First-principles data

| crystal | space group | case | observed | method | remark | result |
|---|---|---|---|---|---|---|
| CaF2 | Pnma | (001) surface, 7.0 Å film | - | PBEsol | - | mean nearest-neighbour (NN) spacing 2.231 Å; z_max − z_min of the slab's atomic positions 5.887 Å; shortest interatomic contact 2.186 Å |
| Ta6Fe7 | R-3m | - | - | PBEsol | - | atomic volume 13.5 A^3/atom |
| GeSiO4 | P21, #4 | neutral Si-on-Ge antisite, 24-atom cell, from the pure elements | - | PBEsol+D3(BJ) | doubtful: it includes the strain energy of another functional's geometry | formation enthalpy -3.54 eV |
| K2TaNbO6 | R3m, #160 | Hf substituting for Nb, 1 in 4 | - | PBEsol | doubtful: it includes the strain energy of another functional's geometry | ΔE_sub -0.18 eV |
| MgZn2O3 | C2/m, #12 | (100)-oriented surface, 13.4 Å film | - | PBE+D3(BJ) | - | ionisation energy 4.54 eV |
| lanthanum hexaboride | Pm-3m, #221 | (111)-oriented surface, 7.2 Å film | work function 2.8 eV (single crystal, (111) face, 300 K, field-emission retarding potential) | PBE | - | work function φ 4.46 eV |
| columbium carbide | F-43m, #216 | (110)-oriented surface, 3.4 Å film | NbC (Fm-3m): work function 4.02 eV (298 K) | revPBE | - | work function φ 4.09 eV |
| Pt2GeSi | Pmc21 | - | - | PET-OMat-S (machine-learned potential) | - | enthalpy of formation -0.55 eV atom⁻¹ |
| Nb3S2O2 | Pm, #6 | P substituting for S (site 3 of 4), 25% P | - | PBE | - | a-axis lattice constant 9.014 Å; cell parameter along the b axis 3.157 Å; unit-cell edge length c 9.226 Å; mean dopant–neighbour distance over the 4 closest atoms 2.464 Å; relative change in mean atomic volume 0.844 % |
| Cu2InAlO4 | R-3m | Hg substituting for In, 1 in 4 | - | RPBE | doubtful: a missing or small moment may come from starting with too little spin, or none | calculated width of the largest electronic gap close to E_F 0.608 eV |
| GeSiN2O | P21, #4 | (001)-oriented surface, 19.2 Å film | - | PBEsol | - | ionisation energy 6.54 eV |
| Ga3AlO6 | R3 | - | - | MACE-MPA-0 (machine-learned potential) | - | enthalpy of formation -2.28 eV atom⁻¹ |
| Ba3P4 | Fdd2 | - | - | HSE06@PBE | - | calculated energy gap 1.08 eV |
| Y2Al5In | I4/mmm, #139 | - | - | PBE | - | crystal density 4.375 g/cm^3; mean nearest-neighbour (NN) spacing 3.055 Å; a-axis lattice constant 6.147 Å; unit-cell edge length c 8.590 Å; mean separation ⟨d⟩ between aluminum and its 12 closest neighbors 3.061 Å; mean separation ⟨d⟩ between indium and its 12 closest neighbors 3.061 Å |
| hafnium germanate | I-4m2, #119 | (100)-oriented surface, 3.8 Å film | - | PBEsol | - | conduction band minimum below the vacuum level 4.59 eV |
| SiGeC2 | P-4m2 | N substituting for C (next to 4 Si), 1 in 16 | - | r²SCAN | - | a-axis lattice constant 3.154 Å; unit-cell edge length c 8.875 Å; mean dopant–neighbour distance over the 4 closest atoms 1.935 Å; relative change in mean atomic volume -0.639 % |
| dinickel boride | I4/mcm, #140 | neutral Ni-on-B antisite, 24-atom cell, B-rich | - | SevenNet-0 (machine-learned potential) | - | formation enthalpy 2.29 eV |
| orthorhombic dinickel silicide | - | Al substituting for Si, 25% Al | - | PBEsol | - | density of states within about 0.4 eV of the Fermi energy 0.440 states/eV per atom |
| Hf2ZrS5Se | P3m1, #156 | - | - | MACE-MPA-0+D3(BJ) (machine-learned potential) | - | bulk modulus K 42 GPa |
| α-tungsten monoboride | - | (110)-oriented surface, 5.5 Å film | - | vdW-DF | doubtful: it includes the strain energy of another functional's geometry | surface formation energy 2.29 J/m^2 |
| AuAlC2N4 | C2/m, #12 | - | - | PBE | - | wavenumber of the lowest-lying optical phonon at the Brillouin zone centre (negative if imaginary) 105.1 1/cm; average high-frequency dielectric constant 4.850; mean long-wavelength refractive index 2.202 |
| Ti3NbAl2C2 | P3m1, #156 | neutral Nb self-interstitial, 32-atom cell, from the pure elements | - | PET-OMat-S (machine-learned potential) | - | formation enthalpy 3.32 eV |
| In3AlP2As2 | Pmm2, #25 | N substituting for P (next to 4 In), 1 in 8 | - | HSE06@PBE | - | calculated width of the largest electronic gap close to E_F 0.821 eV; calculated HOMO-LUMO gap 0.821 eV |
| Li4BaNaSi2 | Pmm2 | - | - | LDA | doubtful | density of states within about 0.4 eV of the Fermi energy 0.419 states/eV per atom |
| Zn5S4Se | Cm, #8 | (010)-oriented surface, 3.8 Å film | - | PBEsol | - | calculated minimum direct band gap 2.761 eV |
| germanium monoarsenide | - | two-dimensional (2D) nanosheet | - | WC | doubtful | CBM effective mass 0.15 m₀ |
| CdMg2ZnO4 | Amm2, #38 | - | - | PBE | doubtful: it includes the strain energy of another functional's geometry | enthalpy of mixing ΔH_mix from the Amm2 end members CdZn3O4 and CdMg3O4 -0.383 meV/atom |
| Lu4Ag2LiCuS8 | Cm | - | - | RPBE | - | atomic volume 22.7 A^3/atom |
| tellurium | Pm-3m, #221 | (001)-oriented surface, 19.2 Å film | - | PW91 | - | density of states within about 0.2 eV of the Fermi energy 0.624 states/eV per atom |
| InGaP2 | P3m1, #156 | (11-20)-oriented surface, 8.0 Å film | - | PBEsol | - | conduction band minimum below the vacuum level 3.81 eV |
| In3PAs2 | P3m1, #156 | (11-20)-oriented surface, 8.5 Å film | - | PBEsol | - | surface formation energy 0.56 J/m^2 |
| yttrium nickel borocarbide | Fmmm, #69 | - | - | SevenNet-0 (machine-learned potential) | - | atomic volume 10.9 A^3/atom |